formula & symmetry & case & theory & remark & result & measured \\
\hline
MgZnI4 & P2/m & sheet, 2 layers & r2SCAN+D3(BJ) & - & ionization energy 6.53 eV & - \\
ordered LiAgSnSb1.5As0.5 & Fmm2, #42 & - & r2SCAN & doubtful: it includes the strain energy of another functional's geometry & LiAgSnSb2–LiAgSnAs2 mixing energy (P-4m2 endmembers as reference) 4.852 meV atom⁻¹ & - \\
Pb3Sn2S2Se3 & R-3m, #166 & - & PBE & - & volume per atom 28.0 Å^3/atom & - \\
ScInO3(100) surface & C2/m, #12 & t_film = 17.3 Å & CHGNet 0.3.0+D3(BJ) (machine-learned potential) & - & γ_surf 1.03 J m-2 & - \\
SnPbSi2Ge4 & Fmm2, #42 & - & GFN1-xTB (tight binding) & - & K0 65 GPa & - \\
α-quartz GeO2(0001) surface & P3121, #152 & t_film = 9.6 Å & LDA & - & E_vac − E_CBM 5.23 eV & - \\
ordered AlP0.25As0.5Sb0.25 & P-42m, #111 & - & PBE & - & orientationally averaged effective hole mass (harmonic average) 0.221 m0; arithmetic mean of the Voigt and Reuss shear moduli 37.77 GPa; E_VRH 94.89 GPa; single-crystal elastic constant C11 99.83 GPa; single-crystal elastic constant C12 47.22 GPa; single-crystal elastic constant C13 47.33 GPa & - \\
Ge2SiN4 & P21/m & (010) surface, 6.0 Å film & PBE & - & calculated lowest direct band-gap energy E_dir 1.483 eV & - \\
Sc2Ti2O7 & C2/m & - & PBE & doubtful: it includes the strain energy of another functional's geometry & E_form -3.28 eV atom⁻¹ & - \\
W2Co3Ir & R-3m & - & rVV10 & - & calculated bandgap 0.00 eV & - \\
ordered Hg0.5Zn0.5S & P3m1, #156 & - & PET-MAD-S 1.6 (machine-learned potential) & - & K0 63 GPa & - \\
AlBAs2(11-20) surface & R3m, #160 & t_film = 5.5 Å & PBE & - & ionization energy 4.31 eV & - \\
Co2AlO4 & Imma, #74 & Cu incorporated on the Co sublattice (CuCo) (4-fold site), substituted fraction x = 1/8 & PBEsol & doubtful: the moment doesn't fit the electron count, so bands are partly filled on this k-mesh & net spin magnetic moment per cell 3.249 Bohr magnetons; maximum spin magnetic moment on a single atom 2.443 Bohr magnetons & - \\
Fe3Pt & - & slab cut parallel to the (111) plane, thickness ~9 Å, Ni replacing the outermost Fe atoms & PBE & - & avg. NN distance rNN 2.524 Å; distance between the outermost atomic planes 6.393 Å; substituent–host NN distance in the slab 2.499 Å & - \\
ordered In0.5Ga0.5Se & P63mc, #186 & atomically thin sheet, 4 monolayers & PBE+D3(BJ) & doubtful & ionization energy 4.95 eV & - \\
ordered Sn0.25Ge0.75 & P3m1, #156 & - & vdW-DF-cx & - & density of states N(E) averaged over approximately EF ± 0.4 eV 0.090 states/eV per atom & - \\
SnSi2S5O & P1, #1 & - & MACE-MPA-0 (machine-learned potential) & - & E_form -0.78 eV atom⁻¹ & - \\
antifluorite Li2Se & Fm-3m & - & WC & - & calculated bandgap 2.83 eV & - \\
Bi2Se3 & C2/m, #12 & - & PBE+D3(BJ) & - & unit-cell edge length a 7.178 Å; unit-cell edge length b 4.143 Å; lattice parameter c 9.787 Å; calculated density 7.704 g/cc; avg. NN distance rNN 2.904 Å; average distance between Se and its 3 nearest neighbours 2.931 Å & Bi2Se3 (R-3m): density = 7500 kg/m³ \\
Mg2ZnCd3SSe5 & P3m1, #156 & - & PET-OMAD-S (machine-learned potential) & - & K0 51 GPa & - \\
rhombohedral MoS2 & - & atomically thin sheet, 4 monolayers & PBE & doubtful & ionization energy 5.08 eV & MoS2 (2H monolayer, P63/mmc): ionisation energy = 6.02 eV (monolayer, UPS) \\
ordered Hf0.25Zr0.75O2 & P1, #1 & neutral antisite Hf on the Zr sublattice (HfZr) (site 3 of 3), 36-atom cell, chemical potentials of the pure elements & rSCAN & doubtful: it includes the strain energy of another functional's geometry & formation enthalpy -0.35 eV & - \\
InAl2N3 & Cmc21 & - & PBEsol & - & electron effective mass m* 0.25 m0 & - \\
In(10-10) surface & P63/mmc, #194 & t_film = 5.7 Å & r2SCAN & - & workfunction 4.14 eV & In (I4/mmm): work function = 4.09 eV (polycrystal, photoelectric effect) \\